ScTe (P63/mmc): theory against experiment

Lattice constant a. Calculations give 4.066 Å with DFT-PBEsol and 4.131 Å with DFT-r2SCAN. Measurements give 4.097 Å (293 K, diffraction).

Lattice constant c. Calculations give 13.75 Å with DFT-r2SCAN and 13.64 Å with DFT-PBEsol. In the lab it is 13.602 Å (293 K, diffraction).

Volume. Calculations give 23.5 Å³/atom with DFT (LDA), 26.2 Å³/atom with GAM, 25.4 Å³/atom with DFT-r2SCAN, 25.48 Å³/atom with mBEEF, 24.33 Å³/atom with PET-OMAD-S (machine-learned potential), 25.58 Å³/atom with SevenNet-l3i5 (machine-learned potential), 24.35 Å³/atom with DFT-PBEsol, 25.47 Å³/atom with MACE-MPA-0 (machine-learned potential), 25.01 Å³/atom with MS2, 25.49 Å³/atom with DFT-PBE, 25.64 Å³/atom with PET-OMat-S (machine-learned potential), 24.38 Å³/atom with WC, 25.35 Å³/atom with SCAN and 24.98 Å³/atom with DFT-HSE06. In the lab it is 24.71 Å³/atom (293 K, diffraction).